{"formula": "Zn3Hg2STe4", "sg": "R3m", "case": "on the lattice of Cd3Hg2STe4", "xc": "DFT (PBEsol)", "average nearest-neighbour interatomic distance [Å]": 2.704, "Zn-site bond length averaged over the 4 nearest neighbours [Å]": 2.724}
{"formula": "Ag8Ge", "sg": "#139", "xc": "HSE06 hybrid DFT", "computed band gap Eg [eV]": 0.0}
{"formula": "Pt5SSe8Te", "sg": "#156", "case": "(0001) in-plane biaxial strain of +2.25%", "xc": "vdW-DF2", "density of electronic states g(E) within roughly 0.4 eV on either side of the Fermi level [states/eV per atom]": 0.290}
{"formula": "MgSiAsP", "sg": "#1", "case": "P1 ordering, 58% unlike pairs", "xc": "SevenNet-0 (machine-learned potential)", "heat of formation [eV/atom]": -0.4}
{"formula": "Mg2Hg2SSe3", "sg": "P3m1", "xc": "MACE-MPA-0 (machine-learned potential)", "elastic constant C44 [GPa]": 13.18, "Poisson's ratio (Voigt–Reuss–Hill average)": 0.344, "polycrystalline P-wave velocity [km/s]": 3.420, "transverse elastic wave velocity in the polycrystal [km/s]": 1.669, "elastic-constant Debye temperature TD [K]": 183.5}
{"formula": "C22H24S2", "sg": "#2", "case": "at 1 gigapascals", "xc": "HSE06+D3", "computed lowest direct bandgap [eV]": 3.445}
{"formula": "RbKPb2Sb2", "sg": "#156", "xc": "r2SCAN+SOC", "volume per atom [A^3/atom]": 39}
{"formula": "Gd2WO6", "sg": "#121", "xc": "MVS", "mh* (harmonic average over directions) [m0]": 2.323, "max. atomic spin moment ms [μB]": 6.754}
{"formula": "Sc2AuAl", "sg": "P4/mmm", "case": "on the lattice of Sc2AuIn", "xc": "HSE06 hybrid DFT", "bulk elastic modulus [GPa]": 67}
{"formula": "MnFe2Ni5", "sg": "#65", "xc": "PBEsol+DMFT", "maximum PM-phase persistent d-shell moment [μB]": 3.037, "largest instantaneous d-shell moment m_inst [μB]": 3.328}
{"formula": "CsCl-type UBi", "xc": "HSE06 hybrid DFT", "density of electronic states g(E) within roughly 0.2 eV on either side of the Fermi level [states/eV per atom]": 0.681, "near-EF spin polarization [%]": 52.04, "max. atomic spin moment ms [μB]": 2.825, "experiment": "UBi (Fm-3m): ordered moment = 3 μB (for U, neutron diffraction)"}
{"formula": "KLi2LaBi2", "sg": "#164", "xc": "GW (G0W0@HSE06)", "computed lowest direct bandgap [eV]": 1.694}
{"formula": "LaCuOS", "sg": "P4/nmm", "case": "on the lattice of LaCuOSe", "xc": "HSE06 hybrid DFT", "computed band gap Eg [eV]": 2.7, "experiment": "unstrained LaCuOS (ZrCuSiAs type, P4/nmm): band gap = 3.1 eV (direct)"}
{"formula": "Y4S3O4", "sg": "Amm2", "case": "at 4.5 GPa", "xc": "SCAN", "mh* (harmonic average over directions) [m0]": 0.912}
{"formula": "Fe2CoAl2Ga2", "sg": "Fmmm", "case": "-1.5% biaxial strain in the (001) plane", "xc": "DFT (PBEsol)", "density of electronic states g(E) within roughly 0.2 eV on either side of the Fermi level [states/eV per atom]": 0.473, "strain energy Es [meV per atom]": 7.322, "average of the two in-plane principal stresses (tension taken as positive) [GPa]": -5.973}
{"formula": "corundum-type Mg4Ta2O9", "case": "P-3c1 ordering, 50% unlike pairs", "xc": "DFT (PBEsol)", "lattice parameter a [Å]": 5.159, "lattice parameter c [Å]": 14.01, "volumetric mass density [g/cm^3]": 6.201, "average nearest-neighbour interatomic distance [Å]": 1.968, "experiment": "Mg4Ta2O9 (P-3c1): a = 5.163, c = 14.035 Å (single crystal, single-crystal X-ray diffraction)"}